DFT results

DFT-PBE run on BC₂N in Pmm2, under biaxial strain of -1.5% in the (100) plane (remark: without LO-TO splitting) finished: highest zone-center phonon frequency = 1259 cm-1
MACE-MPA-0 (machine-learned potential) run on BAlP2 in P-4m2 (remark: without LO-TO splitting) finished: highest zone-center phonon frequency = 455 cm-1
DFT-PBE run on ordered Mg₀.₂₅Hg₀.₇₅O in P3m1 (remark: without LO-TO splitting) finished: highest zone-center phonon frequency = 550 cm-1
DFT-PBEsol run on ordered Ge₀.₂₅Si₀.₇₅ in R3m, 2 GPa (remark: without LO-TO splitting) finished: highest zone-center phonon frequency = 503 cm-1; vs measured: Ge0.25Si0.75 (diamond-type random alloy, Fd-3m): highest zone-centre phonon = 502 cm⁻¹ (film, 300 K, Raman scattering)
PET-OMat-S (machine-learned potential) run on ZrTa₂Si₆ in C222 (remark: without LO-TO splitting) finished: highest zone-center phonon frequency = 383 cm-1
PBE+D3 run on cubic antiperovskite La₃AlN, 1 GPa (remark: without LO-TO splitting) finished: highest zone-center phonon frequency = 326 cm-1
DFT-PBE run on cubic dirubidium telluride (remark: without LO-TO splitting) finished: highest zone-center phonon frequency = 77 cm-1
PET-OMat-S (machine-learned potential) run on Cd₂SnGeO₆ in R3 (remark: without LO-TO splitting) finished: highest zone-center phonon frequency = 667 cm-1
DFT-PBE run on beta-molybdenum digermanide in I4/mmm, under biaxial strain of -1% in the (001) plane (remark: without LO-TO splitting) finished: highest zone-center phonon frequency = 247 cm-1
GFN1-xTB (tight binding) run on RuCo₃Si₈ in C2/m (remark: without LO-TO splitting) finished: highest zone-center phonon frequency = 415 cm-1
DFT-PBEsol run on hcp copper in P6₃/mmc, under biaxial strain of +2.4% in the (112̄0) plane (remark: without LO-TO splitting) finished: highest zone-center phonon frequency = 233 cm-1
PET-MAD-S 1.6 (machine-learned potential) run on CuZnS2 in P3m1, +2% biaxial strain in the (0001) plane (remark: without LO-TO splitting) finished: highest zone-center phonon frequency = 313 cm-1